Computed values

At the r²SCAN level, IrAsO4 (space group C2/c) shows a V/N of 11.9 A^3/atom.
At the MACE-MPA-0 (machine-learned potential) level, wurtzite-derived Mg2PN3 (+1.5% [001] uniaxial strain, lateral dimensions fixed) shows a ΔE vs. the undeformed cell of 1.669 meV atom⁻¹ and a uniaxial stress (tension positive) of 3.249 GPa.
According to r²SCAN, La8Pd2Ag (space group C2/m) has a V/N of 31.1 A^3/atom.
At the r2SCAN+D3(BJ) level, C3H9ClSi (space group P21/m) shows a V/N of 10.8 A^3/atom. Experiment gives it a volume of 11.72 Å³/atom (157 K, diffraction).
According to GGA-PBEsol, Mg2SnS2Te (space group P3m1) has an enthalpy of formation of -0.91 eV atom⁻¹.
According to PET-MAD-S 1.6 (machine-learned potential), TaW3SSe7 (space group Cm) (remark: doubtful: it includes the strain energy of another functional's geometry) has an enthalpy of formation of -0.73 eV atom⁻¹.
According to LDA, BaNa2GeSSe3 (space group P1) (remark: doubtful: it includes the strain energy of another functional's geometry) has an enthalpy of formation of -1.20 eV atom⁻¹.
According to r2SCAN-L, Y2TiN3 (space group Cmmm) has an average DOS within approximately ±0.4 eV of the Fermi level of 0.300 states/eV per atom.
At the r2SCAN-L level, W3TaS6Te2 (space group Imm2) shows an average DOS within approximately ±0.4 eV of the Fermi level of 0.320 states/eV per atom.
At the LDA level, Ge2N2O (space group Cmc2_1) (ε_[010] = -1%, uniaxial) shows a theoretical direct band gap of 3.457 eV.
At the HSE level, In2Ga2STe5 (space group Cm) (+4.5% biaxial strain in the (100) plane) shows a V/N of 35.7 A^3/atom.
At the GGA-PBEsol level, ordered Hg0.25Zn0.75S0.25Se0.75 (space group Cm) shows a directionally averaged hole effective mass (harmonic mean) of 0.164 m_0.